LaAcCl6 (space group #2) by HSE06 => computed min. direct gap 5.97 eV
B1 PbSe by r2SCAN+rVV10 => computed min. direct gap 0.57 eV; vs measured: smallest direct gap = 0.29 eV (rocksalt, 300 K)
K2MgSiS4 (space group C2) by HSEsol => computed min. direct gap 4.24 eV, ρ 2.02 g/cm^3, energy above the convex hull of competing phases 42 meV per atom
CuGeBr3 (space group #167) by vdW-DF-cx => computed min. direct gap 1.48 eV
La2O3Te (space group #35) by HSE06 => computed min. direct gap 2.75 eV
LiPF6 (space group Cmc21) by HSE06 => computed min. direct gap 10.32 eV
Lu2Se3 (space group #63) by r²SCAN => computed min. direct gap 1.26 eV
CsCdBr3 (space group I4/mcm) by HSE06 => computed min. direct gap 1.92 eV; vs measured: CsCdBr3 (P63/mmc): optical gap = 4.1 eV (experimental value quoted from earlier work)
BaMoO3(SeO3) (space group P3m1) by r2SCAN+U => computed min. direct gap 3.46 eV
Zn2Be5Se2I10 (space group #1) by HSE06 => computed min. direct gap 3.98 eV
SrC2-II by HSE06 => computed min. direct gap 3.83 eV
CaSnF6 (space group #148) by r2SCAN0 => computed min. direct gap 9.66 eV, ρ 3.14 g/cm^3, energy above the convex hull of competing phases -100 meV per atom
AgCa2YSe4 (space group #139) by HSE06 => computed min. direct gap 2.96 eV
Ba2OTe (space group #15) by HSE06 => computed min. direct gap 2.95 eV, ρ 4.99 g/cm^3; vs measured: Ba2OTe (P4/nmm): optical gap = 3.0 eV (approximate value)
K2PtAs2 (space group Cmcm) by HSEsol => computed min. direct gap 0.92 eV, computed band-gap energy (incl. SOC) 0.92 eV, ρ 5.12 g/cm^3, energy above the convex hull of competing phases -31 meV per atom
SiO2N (space group #36) by r²SCAN => computed min. direct gap 5.63 eV
LaLu3TeSe5 (space group #1) by HSE06 => computed min. direct gap 2.18 eV
YCu3Te3 (space group #148) by HSE06 => computed min. direct gap 1.76 eV; vs measured: YCu3Te3 (trigonal, P-3): band gap = 0.72 eV (thermal gap from conductivity)
NiPt3O6 (space group #65) by HSE06 => computed min. direct gap 1.12 eV
K2ReF6 (space group #164) by HSE06 => computed min. direct gap 4.13 eV
CsZn4SbO7 (space group #186) by r2SCAN+rVV10 => computed min. direct gap 1.62 eV
B-Ta2O5 by HSE06 => computed min. direct gap 4.92 eV; vs measured: Ta2O5 (Amm2): band gap = 4.0 eV (powder, diffuse reflectance)
RbGaCr2O8 (space group #12) by HSE06 => computed min. direct gap 3.92 eV
LiPO3 (space group #57) by HSE06 => computed min. direct gap 7.86 eV